Simulation summary

formula  symmetry  measured  functional  V/N [Å³ per atom]
ZnHfO3  R3c  -  HSE  11.6
K2NaFeO3  C2/m  -  r²SCAN  16.1
Hf2GeAs3  P-4m2  -  r²SCAN  18.6
NaCuTe  P4/nmm  volume = 22.73 Å³/atom (diffraction)  r2SCANh  22.6
Ce5Ge3C  P63/mcm  -  r²SCAN  24.2
La2MgO2Se2  Ibam  -  r²SCAN  22.2
Mg2InAsN4  Pmn21  -  HSE  12.7
La2Rh2Au  Cmmm  -  r²SCAN  23.2
Ti4VSi3  P-31m  -  r²SCAN  14.8
xifengite (Fe5Si3)  -  volume = 11.58 Å³/atom (diffraction)  r²SCAN  11.4
CdGa4Sb4Se  R3m  -  HSE  29.0
Ti7Co3  P63mc  -  r²SCAN  15.2
Pd8CuAu2  C2/m  -  r²SCAN  15.1
GdBi3  P63/mmc  -  r²SCAN  30.4
Cu3GaSe4  I-42m  -  r²SCAN  21.0
spinel CoCr2O4  -  volume = 10.34 Å³/atom (diffraction)  r2SCAN+U  10.4
Ni21In2P6  Fm-3m  -  r²SCAN  11.5
ordered Cd0.75Zn0.25S  P-43m  -  r2SCANh  23.8
Ca4Nb2O9  P21/c  -  HSE  12.8
ZrTi2  P6/mmm  -  r²SCAN  19.6
ErPdIn  P-62m  -  r²SCAN  21.2
Sr3V2O8  R-3m  volume = 14.10 Å³/atom (diffraction)  r2SCAN+rVV10  13.9
2H-LiTaS2  -  -  r²SCAN  15.7
Zn15Sn16BSb32  P-4  -  HSEsol  30.7